Calculated properties

When Ag2Te2Se (C2/m) is calculated with revTPSS, the DOS within ~0.2 eV of E_F is 0.540 states/eV per atom.

We ran hybrid DFT (HSE06) on Pd8TeS (P-4) (+1.5% shear strain between [110] and [001]) and found that its calculated energy gap is 0.00 eV.

We ran PET-OMat-S (machine-learned potential) on tetragonal Mn₃CoFe₄ (#123) and found that its incompressibility is 102 GPa.

When tetragonal GaFeO₄ (#109) ((001) in-plane biaxial strain of +1.6%, no out-of-plane cell relaxation) is calculated with PBEsol+DMFT, the max. long-lived d moment (PM state) is 2.885 μ_B and the maximum equal-time d-shell moment is 3.148 μ_B.

We ran rVV10 on triclinic C₁₄H₁₄Br₂N₂OZn (#2) (remark: doubtful) and found that its hole conductivity effective mass (directional harmonic mean) is 2.424 m0.

We ran DFT (PBEsol) on monoclinic MoCrN₂ (#8) and found that its density ρ is 7.962 g/cm^3, its average nearest-neighbor distance is 2.079 Å, its lattice parameter along the a axis is 4.897 Å, its cell parameter along the b axis is 2.876 Å, its c lattice constant is 5.454 Å and its conventional unit-cell parameter β is 107.1 deg.

We ran rVV10 on orthorhombic CSe₂ (#64) (at 3 GPa) and found that its cell volume per atom is 23.2 Å³/atom.

We ran DFT (r2SCAN) on tetragonal BiGa (#87) (at 1 GPa) and found that its lattice parameter along the a axis is 11.27 Å, its c lattice constant is 3.224 Å, its density ρ is 9.041 g/cm^3, its average nearest-neighbor distance is 2.890 Å, its minimum distance from Bi to its nearest neighbors is 2.983 Å and its longest Bi–X distance (X = first-shell neighbor) is 3.862 Å.

When orthorhombic PbSn₃Rh₂ (#42) is calculated with PET-OMat-S (machine-learned potential), the incompressibility is 99 GPa.

When orthorhombic AlIn₄P₄Sb (#44) (biaxially strained by +1.5% in the (001) plane) is calculated with DFT (r2SCAN), the cell volume per atom is 26.6 Å³/atom.

When orthorhombic Ru₅Co₃Ni₂ (#38) (Amm2-type order, 30% pairs of dissimilar atoms) is calculated with OFR2, the calculated energy gap is 0.00 eV.

When MgTaRh2 (Fm-3m) is calculated with hybrid DFT (HSE06), the calculated energy gap is 0.00 eV.

We ran MACE-MPA-0 (machine-learned potential) on monoclinic AlGa₂B₂As₅ (#8) (biaxially strained by +1% in the (010) plane) and found that its strain energy E_s is 1.814 meV/atom and its avg. in-plane stress (+ = tension) is 1.479 GPa.

We ran DFT (r2SCAN) on ScNiGa5 (P4/mmm) and found that its incompressibility is 97 GPa.

When filled β-cristobalite-type CsTaN2 (Fd-3m) is calculated with DFT (LDA) (remark: without LO-TO splitting), the highest optical phonon frequency at Γ is 1146 1/cm.

We ran PET-OMat-S (machine-learned potential) on tetragonal CuNi₂Au₄Co (#99) (remark: without LO-TO splitting) and found that its highest optical phonon frequency at Γ is 213 1/cm.

When tetragonal In₂RuNiLa (#129) is calculated with DFT (r2SCAN), the heat of formation is -0.32 eV/atom.

When Ba2GaSnP (P21/m) is calculated with DFT (r2SCAN), the lattice parameter along the a axis is 7.906 Å, the cell parameter along the b axis is 4.593 Å, the c lattice constant is 10.12 Å, the density ρ is 4.686 g/cm^3, the average nearest-neighbor distance is 2.716 Å and the conventional unit-cell parameter β is 107.7 deg.

We ran hybrid DFT (HSE06) on tetragonal HfRb₄Se₄ (#121) (remark: doubtful: two programs disagree under PBEsol) and found that its c lattice constant is 13.92 Å.

When Pb7SnS8 (Fm-3m) is calculated with DFT (r2SCAN), the lattice parameter along the a axis is 11.91 Å, the density ρ is 7.173 g/cm^3 and the average nearest-neighbor distance is 2.966 Å.

When monoclinic C₄H₇I₂NS₂ (#9) is calculated with SevenNet-l3i5 (machine-learned potential), the heat of formation is -0.15 eV/atom.

We ran DFT (LDA) on orthorhombic IrTi (#51) (remark: doubtful: it includes the strain energy of another functional's geometry) and found that its heat of formation is -0.89 eV/atom.

We ran DFT (r2SCAN) on orthorhombic ordered Sn₀.₇₅Si₀.₂₅ (#44) (at 1 GPa) and found that its longest Sn–X distance (X = first-shell neighbor) is 2.837 Å and its volumetric change is -1.870 %.

We ran DFT (r2SCAN) on monoclinic TiNaSe₄ (#14) (biaxially strained by +1% in the (010) plane) and found that its cell volume per atom is 25.1 Å³/atom. Measurements on unstrained TiNaSe4 (P21/c) find a volume of 23.86 Å³/atom (diffraction).